DFT results

According to PBEsol, the (110) surface of Fe2CoNi in Pmmm (8.1 Å film) has a mean nearest-neighbor separation of 2.435 Å, a height difference between the highest and lowest nuclei in the film of 6.051 Å and a shortest interatomic contact of 2.424 Å. At the PW91 level, gallium tantalate in I4₁/amd, tetragonal shows a calculated lowest direct bandgap of 3.797 eV. According to PBEsol, the (100) surface of LiMnAs in P4/nmm, tetragonal (film 9.6 angstroms in thickness) (remark: not the ground state) has a γ_surf of 0.87 J m⁻². At the PBE level, ZnSnTe2 in P4/mmm (remark: doubtful: it includes the strain energy of another functional's geometry) shows a ΔE_mix vs. Fm-3m SnTe and Fm-3m ZnTe of 51.84 meV per atom. According to LDA, litharge (lead(II) oxide) has a calculated electronic band gap of 0.99 eV. Experiment gives it a band gap of 1.9 eV (litharge (α, tetragonal)). According to HSE06, Na₂TaNbO₆ in Amm2, orthorhombic has a calculated electronic band gap of 5.21 eV. At the PBE level, substitutional O on the N site (O_N) in BaCa₂NSb in P4/mmm, tetragonal (doped with 12.5% oxygen) shows a cell length a of 4.976 Å, a lattice parameter c of 5.455 Å, an average nearest-neighbor distance at the 6-coordinate dopant site of 2.616 Å and a volumetric strain based on volume per atom of -0.181 %. According to PET-OMat-S (machine-learned potential), the (100) surface of ScNi₂Si₂ in I4/mmm, tetragonal (film 3.8 angstroms in thickness) has a γ_surf of 1.72 J m⁻². According to PBEsol+D3(BJ), the (100) surface of stishovite (silica) (film 10.5 angstroms in thickness) has a valence band maximum below the vacuum level of 8.60 eV. As measured, SiO2 (amorphous) has an ionisation energy of 9.4 eV. According to SCAN, substitutional S on the As site (S_As) in rubidium arsenide in P6₃/mmc, hexagonal (1-in-6 replacement) has an electronic DOS in a window of about ±0.4 eV centered on the Fermi energy of 0.138 states/eV per atom. At the r²SCAN level, ordered Al₀.₇₅In₀.₂₅N in Pm-3m, cubic shows a ΔE_mix vs. Fm-3m AlN and Fm-3m InN of 289.3 meV per atom. According to LDA, CuAu-ordered AlInAs2 in P-4m2 has a ΔE_mix vs. F-43m InAs and F-43m AlAs of 9.436 meV per atom. At the LDA level, a nanosheet of zirconium disulfide in P6₃mc, hexagonal (2-layer slab) (remark: doubtful) shows a valence band maximum below the vacuum level of 6.50 eV. In experiments on ZrS2 (P-3m1), the ionisation energy is 6.9 eV (single crystal, (001) face, photoemission threshold). According to PBEsol, substitutional Fe on the Cr site (Fe_Cr) in TiCrC₂ in R-3m, rhombohedral (1-in-7 replacement) has a cell length a of 2.940 Å, a lattice parameter c of 14.31 Å, an average nearest-neighbor distance at the 6-coordinate dopant site of 2.023 Å and a volumetric strain based on volume per atom of -0.039 %. According to PET-OMat-S (machine-learned potential), the (001) surface of gamma-TeO2 in P212121 (17.6 Å film) has a γ_surf of 0.45 J m⁻². According to HSE06@PBE, the (110) surface of zinc-blende GaP in F-43m (11.5 Å film) has a valence band maximum below the vacuum level of 5.75 eV. Measurements on it find an ionisation energy of 6.01 eV ((110) face).